r2SCAN predicts that LiYbInPb in Pmmm, no. 47 (spin polarisation off) has a formation energy per atom of -0.48 eV atom⁻¹.
r2SCAN+rVV10 predicts that CuAuBr4 in P4_2/m, no. 84 has a calculated density of 5.51 g cm⁻³, an E_compound − E_competing phases of 28 meV atom⁻¹ and an energy of cohesion of 2.57 eV atom⁻¹.
r2SCAN0 gives zircon-type hafnium silicate a calculated smallest direct gap of 8.88 eV, a calculated density of 7.04 g cm⁻³ and an E_compound − E_competing phases of -44 meV atom⁻¹. As measured, it has a density of 7 g/cm³ (tetragonal, 298 K).
r2SCAN+U+rVV10 predicts that TlMoCl3 in P2_1/m, no. 11 has a volume per atom of 27.5 Å^3/atom.
HSE06 predicts that KTaSe3 in P2_1/c, no. 14 has a calculated smallest direct gap of 0.57 eV.
PBE0 gives ordered CsMg0.5Hg0.5F3 in Fm-3m, no. 225 a calculated smallest direct gap of 5.82 eV, a calculated density of 5.96 g cm⁻³ and an E_compound − E_competing phases of 10 meV atom⁻¹.
r2SCAN linear response, Monte Carlo gives Ba2VO4 in I4/mmm, no. 139 (transition: Néel) a Néel temperature from linear-response theory of 88 K.
r2SCAN+U predicts that KMnGa2O5 in C2/m has a highest magnetic moment on any atom of 3.29 Bohr magnetons, a magnetisation μ_0M of 0.00 T and an energetic preference for ferromagnetism over the lowest-lying alternative ordering of -23 meV per magnetic atom.
r2SCAN predicts that Pa3Pt3Bi4 in I-43d, no. 220 (remark: the magnetic order is undecided) has a highest magnetic moment on any atom of 0.93 Bohr magnetons, a magnetisation μ_0M of 0.00 T and an energetic preference for ferromagnetism over the lowest-lying alternative ordering of -1 meV per magnetic atom.
optB88-vdW gives LaN in Pnma a calculated density of 6.81 g cm⁻³. As measured, LaN (Fm-3m) has a density of 6.73 g/cm³.
r2SCAN+U gives NaMn2F6 in R3, no. 146 a calculated density of 3.54 g cm⁻³ and an E_compound − E_competing phases of 60 meV atom⁻¹.
r2SCAN+rVV10 gives KNaPbCl6 in P2_1, no. 4 (remark: the crystal is unstable) a ΔE for Cl2 release of 0.07 eV per molecule.
r2SCAN+rVV10 gives AgHgI3 in Cc, no. 9 (spin polarisation off) a calculated density of 6.14 g cm⁻³ and an energy of cohesion of 1.95 eV atom⁻¹.
r2SCAN+rVV10 predicts that RbAg4Br5 in I-4, no. 82 has a volume per atom of 30.4 Å^3/atom.
r2SCAN+rVV10 gives Cs4HgBi2 in C2/m a calculated electronic band gap of 1.20 eV.
HSEsol gives Cs2PdI2Br4 in I4/mmm, no. 139 a volume per atom of 35.4 Å^3/atom. Experimentally, it has a volume of 36.38 Å³/atom (diffraction).
r2SCAN+D4 predicts that AsPH4Cl2 in Cm, no. 8 has a volume per atom of 18.2 Å^3/atom.
HSE06 gives BI3 (boron triiodide) in P6_3/m, no. 176 a calculated smallest direct gap of 3.84 eV.
HSE06 predicts that BaAs2O6 in P-31m, no. 162 has a calculated electronic band gap of 5.46 eV.
PBE gives Na2Cu2TiS4 in Cm, no. 8 a calculated density of 3.08 g cm⁻³, an E_compound − E_competing phases of -30 meV atom⁻¹ and an energy of cohesion of 3.95 eV atom⁻¹.
r2SCAN+rVV10 predicts that TiVCrAl in F-43m has a calculated electronic band gap of 0.00 eV.
r2SCAN+U gives LaFeMoO6 in C2/m, no. 12 a formation energy per atom of -2.46 eV atom⁻¹.
r2SCAN predicts that CoRu2Ga2Al in P4/mmm has a calculated electronic band gap of 0.00 eV.
r2SCAN gives LiLuSn in P6_3mc, no. 186 a formation energy per atom of -0.67 eV atom⁻¹.